Simulation summary

[r²SCAN-L] Pt₂Cu₃Al₅ (#123), uniaxial ε_[110] = +3.6%, ε⊥ = 0: near-Fermi-level density of states (DOS, window half-width ≈ 0.2 eV) = 0.280 states/eV per atom
[SevenNet-l3i5+D3(BJ) (machine-learned potential)] CdHgZn₂S₄ (#6): enthalpy of formation = -0.6 eV/atom
[HSE06] TaW₃Pt₂ (#65): calculated band gap Eg = 0.0 eV
[LDA] NiAs-type PtSn, +2.25% (112̄0) biaxial strain: near-Fermi-level density of states (DOS, window half-width ≈ 0.2 eV) = 0.430 states/eV per atom, mean carrier speed at the Fermi energy = 8.425 10⁵ m/s
[rVV10] C₆H₆N₂OTe₂ (#4): enthalpy of formation = 0.0 eV/atom
[r2SCAN] Na3ClI2 (Imm2): calculated direct band gap = 4.285 eV
[HSE06] Nb6GaSn (Pm-3), on the lattice of Nb6GaGe: calculated band gap Eg = 0.0 eV
[BLYP] BaSr₃Ca₄Bi₄S₂ (#38): calculated band gap Eg = 0.8 eV
[TM] PtNO₂F₆ (#65), at a pressure of 6 GPa: near-Fermi-level density of states (DOS, window half-width ≈ 0.2 eV) = 0.553 states/eV per atom, spin polarization near the Fermi level = -76.52 %, maximum atom-resolved spin moment = 0.453 μ_B
[PET-MAD-S 1.6 (machine-learned potential)] CaAgGa3 (I-4m2): bulk modulus = 63 GPa
[HSE06] Mn₂IrZn₂PtAl₂ (#115): magnetization M = 1.0 μB per atom
[r2SCAN] V3Ag2 (I4/mmm), on the lattice of Ti3Ag2: bulk modulus = 56 GPa
[r2SCAN] Rb₂KAg₃Sb₂ (#166), ε_biax = +2% in the (101̄0) plane, all other strains zero: strain energy = 3.642 meV/atom, avg. in-plane stress (+ = tension) = 0.852 GPa
[PBEsol] Mg₂HgSe₂Te (#8): average volume per atom = 29 Å³/atom
[r2SCAN] Cd₂SnGeP₂As₂ (#5): unit-cell parameter a = 8.391 Å, b-axis lattice constant = 11.47 Å, c lattice constant = 5.910 Å, D_calc = 5.147 g/cc, average nearest-neighbor distance ⟨dNN⟩ = 2.454 Å, β (conventional cell) = 134.6 degrees
[r²SCAN+D3(BJ)] C₃₀H₃₆Br₂N₂O₄ (#2) (remark: doubtful: two programs disagree under rVV10): unit-cell parameter a = 4.590 Å [lab value: a = 4.681, b = 8.334, c = 18.206 Å (153 K, X-ray diffraction, on the paper's own axes)]